According to PBEsol+DMFT, monoclinic Se3TeVW [C2/m] has a largest local d moment surviving at long times in the paramagnet of 0.609 μ_B, a largest instantaneous d-electron local moment of 1.977 μ_B and a mass enhancement factor of 1.386.

At the DFT (r2SCAN) level, cubic CaFe7O12 [Im-3] (lattice parameters set to CaZn7O12 values) (remark: doubtful) shows a reflectivity at 589 nm of 33.38 %, a n(589 nm) of 3.224, an optical constant k at λ = 589 nm of 1.232, a n(193 nm) of 1.265 and an optical constant k at λ = 193 nm of 1.079.

At the DFT (r2SCAN) level, La5Ga4 [C2/m] shows a density of states within about 0.2 eV of the Fermi energy of 0.771 states/eV per atom.

According to DFT (PBEsol), rhombohedral ordered GaAs0.4Sb0.6 [R3m] ((0001) in-plane biaxial strain of +1.5%) has a volume of 26.8 Å³ per atom.

When MnRhAs (P-62m) is measured, the ordered moment is 3.55 μB (for Mn, roughly, at 6 K, by neutron diffraction). At the DFT (r2SCAN) level, MnRhAs [P-62m] (spins up-up-down) shows a density of states within about 0.2 eV of the Fermi energy of 0.591 states/eV per atom, a spin polarization near E_F of -1.42 % and a maximum site-projected spin moment of 3.996 μ_B.

At the GW (G0W0@r2SCAN) level, rhombohedral La2O6SnSr [R3] ((0001) in-plane biaxial strain of -1%) shows a computed smallest valence-to-conduction band gap at the same k-point of 5.819 eV.

At the DFT (r2SCAN) level, monoclinic C2PbSi7 [Cm] shows a mass density of 4.084 g/cm3, an average nearest-neighbor distance ⟨d_NN⟩ of 2.123 Å, a lattice parameter a of 12.12 Å, a lattice constant b of 3.648 Å, a cell parameter along the c axis of 8.942 Å and a lattice angle β of the conventional cell of 118.3 °.

As measured, C17H22B10 (P-1) has a = 6.971, b = 11.76, c = 12.98 Å (single crystal, 293 K, single-crystal X-ray diffraction, on the paper's own axes). According to rVV10, C17H22B10 [P-1] has a lattice constant b of 11.65 Å, a mass density of 1.258 g/cm3, an average nearest-neighbor distance ⟨d_NN⟩ of 1.171 Å, a minimum first-shell coordination distance d_min of B of 1.181 Å and a maximum first-shell bond length around boron of 1.191 Å.

At the DFT (r2SCAN) level, AgCu3 [C2/m] shows a volume of 13.0 Å³ per atom.

In experiments on PtSn (P63/mmc), the band gap is 0 eV (B8_1, a metal, no gap). According to DFT (PBEsol), NiAs-type PtSn [P63/mmc] has a computed band gap of 0.00 eV.

As measured, HfFe6Ge6 (P6/mmm) has an ordered moment of 1.9 μB (for Fe, at a low temperature, by neutron diffraction, on a powder). At the DFT (PBEsol) level, HfFe6Ge6 [P6/mmm] (-2.4% biaxial strain in the (10-10) plane) shows a density of states within about 0.4 eV of the Fermi energy of 0.930 states/eV per atom, a spin polarization near E_F of -42.66 %, a maximum site-projected spin moment of 1.283 μ_B and an average in-plane stress (σ_xx + σ_yy)/2 (tensile > 0) of -8.008 GPa.

At the hybrid DFT (HSE06) level, tetragonal ordered CuGa0.5Al0.5S2 [I-4] (-1.5% axial strain in the [110] direction) shows a volume of 18.6 Å³ per atom.

According to HSE06+D3, triclinic C4H5F3O3 [P-1] (P = 6 GPa) has a computed smallest valence-to-conduction band gap at the same k-point of 6.768 eV and a direction-averaged hole mass m_h (harmonic mean) of 1.990 m_0.

At the r2SCAN+rVV10 level, monoclinic ordered Cs2Se0.25S0.25Te0.5 [P2/m] (remark: doubtful) shows a direction-averaged hole mass m_h (harmonic mean) of 2.264 m_0.

According to GAM, trigonal CrMo2N5W2 [P3m1] (+0.75% axial strain in the [0001] direction) has a computed band gap of 0.00 eV.

At the MACE-MPA-0 (machine-learned potential) level, rhombohedral OScSi [R-3m] shows a lowest zone-center optical phonon frequency (negative if imaginary) of 128.5 1/cm.

According to SevenNet-l3i5 (machine-learned potential), rhombohedral Al2CoPt [R3] has a VRH shear modulus G of 57.89 GPa, a Young's modulus (Voigt–Reuss–Hill average) of 156.3 GPa, a largest normal-mode wavenumber at the simulation cell's Brillouin-zone center of 372.5 1/cm, a relative energy E_rel (reference: P21 ordering) of 8.880 meV per atom, a VRH Poisson's ratio of 0.350 and a polycrystalline longitudinal sound velocity of 5.130 km s⁻¹.

At the r2SCAN+SOC level, orthorhombic cadmium aluminate [Imma] ((001) in-plane biaxial strain of +4.5%) shows a CBM effective mass of 0.30 m_0.

According to DFT (r2SCAN), orthorhombic ordered In0.8Ga0.2As0.2Sb0.8 [Imm2] has a maximum first-shell bond length around arsenic of 2.691 Å.

At the rVV10 level, triclinic C9H6FeO8 [P-1] (P = 0.5 GPa) shows a computed smallest valence-to-conduction band gap at the same k-point of 2.240 eV.

According to optB88-vdW, tetragonal AsBiNa2Zn2 [P-4m2] has a volume of 23.9 Å³ per atom.

According to DFT (LDA), trigonal Se8SnTa2V [P3m1] (-2% axial strain in the [11-20] direction) has a density of states within about 0.4 eV of the Fermi energy of 0.534 states/eV per atom, a spin polarization near E_F of 21.22 % and a maximum site-projected spin moment of 1.056 μ_B.

According to PET-OMat-S (machine-learned potential), cubic Cu7Nb [Fm-3m] has a lowest zone-center optical phonon frequency (negative if imaginary) of 65.96 1/cm.

At the PET-OMat-S+D3(BJ) (machine-learned potential) level, trigonal Al2MoO6 [P-31m] shows a bulk modulus K of 236 GPa.

At the r2SCAN+SOC level, tetragonal AuGa12PtSr2 [I4/mmm] (+3% biaxial (100) strain at constant perpendicular cell length) shows a density of states within about 0.4 eV of the Fermi energy of 0.290 states/eV per atom.

At the DFT (r2SCAN) level, monoclinic ordered Ge0.5Sn0.5S0.25Te0.625Se0.125 [P2/m] shows an average distance from the Ge site to its 6 nearest neighbors of 2.891 Å.

According to DFT (PBEsol), MgSc4Co5 [P4/mmm] (on the lattice of MgV4Co5) has a reflectivity at 589 nm of 48.02 %, a n(589 nm) of 2.684, an optical constant k at λ = 589 nm of 2.662, a n(193 nm) of 1.361 and an optical constant k at λ = 193 nm of 2.925.

At the WC level, Pd3CuO [Pm-3m] shows a VRH Poisson's ratio of 0.434, a polycrystalline longitudinal sound velocity of 4.532 km s⁻¹, an aggregate shear-wave velocity V_S of 1.551 km s⁻¹ and a θ_D^el of 219.9 K.

According to DFT (r2SCAN), tetragonal C4Nb4Ti [I4/m] has a computed band gap of 0.00 eV.

According to AM05, rhombohedral Cr3Cu2SbSe8 [R-3m] (moments aligned ↑↑↓) has a maximum site-projected spin moment of 2.935 μ_B and a ΔE relative to the FM-initialised state of 60.09 meV per Cr atom.

At the DFT (r2SCAN) level, monoclinic Co2PdSn4 [C2/m] shows a minimum first-shell coordination distance d_min of Sn of 2.600 Å and a maximum first-shell bond length around tin of 3.228 Å.

At the MACE-MPA-0 (machine-learned potential) level, PtIn2 [I4/mcm] (on the lattice of RhIn2) shows a c44 of 29.04 GPa, a VRH Poisson's ratio of 0.353, a polycrystalline longitudinal sound velocity of 3.465 km s⁻¹, an aggregate shear-wave velocity V_S of 1.653 km s⁻¹ and a θ_D^el of 201.6 K.